Calculated properties

We ran PBEsol+D3(BJ) on trigonal Ga2AlAs3 (P3m1, trigonal) (remark: without LO-TO splitting) and found that its highest zone-center phonon is 376 cm-1.
When In2TeS (Ima2) is calculated with r²SCAN, the longest distance from Te to its first shell of neighbours is 2.825 Å.
We ran PBEsol on rhombohedral InGa3Al2P6 (R3, rhombohedral) (+1% uniaxial strain parallel to [1-100]) and found that its electron effective mass is 0.14 m_e.
As measured, NbP (I41md) has a C44 of 109 GPa (tetragonal non-centrosymmetric, single crystal, 77 K, ultrasound pulse-echo). When tetragonal NbP (I41md, tetragonal) is calculated with r²SCAN, the elastic constant C44 is 108.2 GPa, the Poisson's ratio (Hill average) is 0.257, the longitudinal speed of sound in a polycrystal is 7.339 km/s, the transverse speed of sound in a polycrystal is 4.199 km/s and the elastic Debye temperature is 551.6 K.
When Li4AgF5 (R-3m) is calculated with PET-MAD-S 1.6 (machine-learned potential), the elastic constant C44 is 1.95 GPa and the Poisson's ratio (Hill average) is 0.393.
We ran PET-OMat-S (machine-learned potential) on orthorhombic In4PAs2Sb (Amm2, orthorhombic) and found that its shear modulus (Hill average) is 23.45 GPa and its Young's modulus (Hill average) is 60.07 GPa.
We ran PET-OMat-S (machine-learned potential) on monoclinic Ge2NPO (Cc, monoclinic) (biaxially strained by +1.2% in the (001) plane) and found that its volume is 17.5 Å³/atom.
When monoclinic InSe (C2/m) is calculated with PBE+D3(BJ), the volume is 25.7 Å³/atom.
When WMoSe6 (Pmma) is calculated with optB88-vdW, the volume is 34.1 Å³/atom.
As measured, CrSb2 (Pnnm) has a volume of 22.59 Å³/atom (diffraction). When orthorhombic CrSb2 (Pnn2, orthorhombic) is calculated with CHGNet 0.3.0 (machine-learned potential), the volume is 22.7 Å³/atom.
We ran PBEsol on rhombohedral ordered In0.5Ga1.5O3 (R3, rhombohedral) (biaxially strained by -1% in the (0001) plane) and found that its lattice constant a is 5.083 Å, its lattice constant c is 13.82 Å, its density is 6.767 g/cm³, its mean distance to the nearest neighbour is 1.946 Å, its shortest distance from Ga to its first shell of neighbours is 1.920 Å and its longest distance from Ga to its first shell of neighbours is 2.100 Å.
We ran optB88-vdW on orthorhombic RbLiTa2O6 (Pmm2, orthorhombic) (ε = +2% along [100], all other strain components zero) (remark: doubtful) and found that its hole mass (harmonic mean over directions) is 1.933 m_e.
We ran SCAN on CaAl2Si2-type BaMg2As2 (P-3m1) and found that its formation energy is -1.10 eV/atom.
We ran r²SCAN on rhombohedral LiBiO3 (R-3c, rhombohedral) (remark: doubtful) and found that its hole mass (harmonic mean over directions) is 2.688 m_e.
When rock-salt HfC (biaxially strained by -1% in the (110) plane) is calculated with PBEsol, the calculated band gap is 0.00 eV.
When orthorhombic Fe4Co3Pd (Cmmm, orthorhombic) is calculated with PBE, the magnetic moment is 2.13 μB/atom.